Simulation summary

At the r2SCAN+rVV10 level, TiO2-II (space group Pbcn) (remark: without LO-TO splitting) shows a top zone-centre optical mode of 828 1/cm. In experiments on TiO2 (P42/mnm), the highest zone-centre phonon is 828 cm⁻¹ (300 K, polarised Raman).
At the r2SCAN level, weberite-type La3TaO7 (space group Cmcm) (remark: without LO-TO splitting) shows a top zone-centre optical mode of 844 1/cm.
At the r2SCAN level, monoclinic V2O3(SO4)2 (space group P2_1/c) (remark: without LO-TO splitting) shows a top zone-centre optical mode of 1247 1/cm.
According to HSE06, cubic fluoroperovskite RbBeF3 (remark: without LO-TO splitting) has a top zone-centre optical mode of 422 1/cm.